DFT results

Formula & Space group & System & Method & Remark & Calculated band gap [eV] & observed \\
\hline
silver indium ditelluride (AgInTe$_{2}$) & Pmc2$_{1}$ & - & evGW0@r2SCAN & - & 0.5 & AgInTe2 (I-42d): band gap 0.96 eV \\
Cs2SF2Br4 & I4/mmm & - & hybrid DFT (HSE06) & - & 2.4 & - \\
potassium tantalum selenide (KTaSe$_{2}$) & P6$_{3}$/mmc & - & MS2 & - & 0.8 & - \\
HfZrSn2S8 & P2/m & +4.5% shear strain between [100] and [010] & optB88-vdW & doubtful: the gap is so narrow that the bands may be crossed or inverted & 0.1 & - \\
magnesium lead tin selenide (Mg$_{2}$Pb$_{2}$SnSe$_{5}$) & I4/mmm & under 2 GPa pressure & hybrid DFT (HSE06) & - & 0.5 & - \\
InGa$_{7}$Se$_{5}$S$_{3}$ & P3m1 & (0001) in-plane biaxial strain of -4.5% & HSE12s & - & 2.3 & - \\
BaYCuNiO$_{5}$ & P4mm & - & DFT (LDA) & - & 0.0 & - \\
Ti2RuNi2Si5 & P4/mmm & - & DFT (r2SCAN) & - & 0.0 & - \\
Rh-Zn compound Rh$_{3}$Zn & Imm2 & - & DFT (LDA) & - & 0.0 & - \\
barium antimonide (BaSb$_{3}$) & P2$_{1}$/c & under 2 GPa pressure & hybrid DFT (HSE06) & - & 0.7 & - \\
calcium cadmium selenide (CaCd$_{5}$Se$_{6}$) & C2/m & - & M11 & - & 5.8 & - \\
La-Au-Al-Ga compound La$_{3}$Au$_{3}$Al$_{4}$Ga$_{2}$ & Cm & - & DFT-PBEsol & - & 0.0 & - \\
CdAl2Te4 & P-42m & - & SCAN0 & - & 3.1 & - \\
AlBNP & C2/m & - & DFT (r2SCAN) & - & 1.7 & - \\
hafnium vanadium aluminum carbide (HfV$_{3}$Al$_{2}$C$_{2}$) & P3m1 & - & DFT-PBEsol & - & 0.0 & - \\
YLuGe$_{2}$O$_{7}$ & C2 & - & DFT (LDA) & - & 3.8 & - \\